First-principles data

Lu3SeS2 (space group P-3m1)
functional: linear response in PBEsol
electron-phonon coupling λ: 0.74

monoclinic Pt5Ge (space group #12)
functional: linear response in PBEsol
electron-phonon coupling λ: 0.32

orthorhombic Ti6C4As (space group #63)
functional: linear response in r²SCAN
electron-phonon coupling λ: 0.15

cubic Cu7Ag (space group #225)
functional: linear response in r²SCAN
electron-phonon coupling λ: 0.14

tetragonal ordered TbSe0.5S0.5 (space group #141)
functional: linear response in r²SCAN
electron-phonon coupling λ: 0.87

ZrMoN (space group P4/nmm)
functional: linear response in r²SCAN
electron-phonon coupling λ: 0.47

Sc5NbN4 (space group C2/m)
functional: linear response in r²SCAN
electron-phonon coupling λ: 0.29

CrB-type vanadium monoboride
functional: linear response in r²SCAN
electron-phonon coupling λ: 0.20

monoclinic Mg2Zr4O (space group #12)
functional: linear response in r²SCAN
electron-phonon coupling λ: 0.56

trigonal La3Al4Si6 (space group #164)
functional: linear response in r²SCAN
electron-phonon coupling λ: 0.38

Zr6ZnBi2 (space group P-62m)
functional: linear response in PBEsol
electron-phonon coupling λ: 0.20

ScNiSi (space group Pnma)
functional: linear response in r²SCAN
electron-phonon coupling λ: 0.35

tetragonal Zr4CuGe (space group #97)
functional: linear response in PBEsol
electron-phonon coupling λ: 0.68

orthorhombic YRhGa (space group #62)
functional: linear response in r²SCAN
electron-phonon coupling λ: 0.58

tetragonal K2Mg5In3 (space group #139)
functional: linear response in r²SCAN
electron-phonon coupling λ: 0.28

Mo2Si (space group I4/mcm)
functional: linear response in PBEsol
electron-phonon coupling λ: 0.65

cubic perovskite BaNbO3 (space group Pm-3m)
functional: linear response in r²SCAN
electron-phonon coupling λ: 0.20

PdAs3 (space group Im-3)
functional: linear response in r²SCAN
electron-phonon coupling λ: 0.67

hexagonal Sc2MgO (space group #194)
functional: linear response in r²SCAN
electron-phonon coupling λ: 0.306

cubic Sc3GaN (space group #221)
functional: linear response in r²SCAN
electron-phonon coupling λ: 0.19

trigonal Y3C2 (space group #164)
functional: linear response in r²SCAN
electron-phonon coupling λ: 0.17

cubic ScRh3B (space group #221)
functional: linear response in r²SCAN
electron-phonon coupling λ: 0.32

YB2C2 (space group P4/mbm)
functional: linear response in PBEsol
electron-phonon coupling λ: 0.42
observed: electron–phonon coupling constant = 0.4 (polycrystal, by McMillan's formula, McMillan formula with Tc = 1.0 K)

cubic Y6Al2N (space group #225)
functional: linear response in PBEsol
electron-phonon coupling λ: 0.394

tetragonal TiVN (space group #129)
functional: linear response in r²SCAN
electron-phonon coupling λ: 0.33

Sc4As3Se (space group Cmmm)
functional: linear response in r²SCAN
electron-phonon coupling λ: 0.18

Y2ZnS (space group Cmcm)
functional: linear response in r²SCAN
electron-phonon coupling λ: 0.51

orthorhombic Ba6RhPt2 (space group #58)
functional: linear response in r²SCAN
electron-phonon coupling λ: 0.187

orthorhombic Sc3Ni4Ge4 (space group #71)
functional: linear response in r²SCAN
electron-phonon coupling λ: 0.29

orthorhombic Nd2Zn2Ga3 (space group #63)
functional: linear response in r²SCAN
electron-phonon coupling λ: 0.37

orthorhombic BaPdCd2 (space group #63)
functional: linear response in r²SCAN
electron-phonon coupling λ: 0.40

cubic Mo6ZnSi (space group #200)
functional: linear response in r²SCAN
electron-phonon coupling λ: 0.41